Calculated properties

Q: What does MACE-MPA-0 (machine-learned potential) give for IrSn4 (Ccce) (+1.5% biaxial strain in the (001) plane, other dimensions held)?
A: The ΔE vs. the undeformed cell is 4.847 meV per atom and the mean in-plane normal stress in the tension-positive convention is 2.096 GPa.

Task: estimate the DFT-r2SCAN result for Sc3AlSi (Pm-3m).
Answer: atomic volume 24.6 Å3/atom

Task: estimate the MACE-MPA-0 (machine-learned potential) result for Cs2HgF4 (I4/mmm).
Answer: atomic volume 23.5 Å3/atom

Task: estimate the DFT-r2SCAN result for pyrite-type NiS2 (Pa-3) (+2% biaxial strain in the (001) plane).
Answer: atomic volume 14.9 Å3/atom
Experimentally, unstrained NiS2 (Pa-3) has a volume of 15.33 Å³/atom (diffraction).